Crystal & Symmetry & System & Functional & Calculated band gap [eV] & expt. \\
\hline
SiP & R-3m & - & sX-LDA & 0.67 & SiP (Cmc21): band gap 1.71 eV \\
Ba2Cu2STeSe & Cm & +2% biaxial strain in the (001) plane, other dimensions held & HSE06 hybrid DFT & 1.85 & - \\
VWIrCu & Pmmm & - & WC & 0.00 & - \\
KAlSe2O8 & C2/m & - & rMS-RPBEl & 3.61 & - \\
Sr$_3$Sc$_2$O$_6$ & I4/mmm, tetragonal & biaxially strained by -2.4% in the (001) plane & r²SCAN+rVV10 & 2.86 & - \\
Y$_2$Rh$_3$Al & R$\bar{3}$m, rhombohedral & - & LAK & 0.00 & - \\
RbKBaSrI6 & R3 & - & DD-r²SCANH & 6.60 & - \\
Co$_2$TaAl$_3$ & Cmmm, orthorhombic & - & HISS & 0.00 & - \\
HfNbC & R3m, rhombohedral & at the lattice parameters of TiNbC & HISS+SOC & 0.00 & - \\
Hf$_3$ZrO$_8$ & P$\bar{4}$m2, tetragonal & under biaxial strain of -2.25% in the (100) plane, other dimensions fixed & HSE06 hybrid DFT & 6.01 & - \\
InGa2SbAs2 & Imm2 & - & HSE12 & 0.67 & - \\
Ce$_3$YO & Pm$\bar{3}$m, cubic & at a pressure of 0.5 GPa & PBEsol+SOC & 0.00 & - \\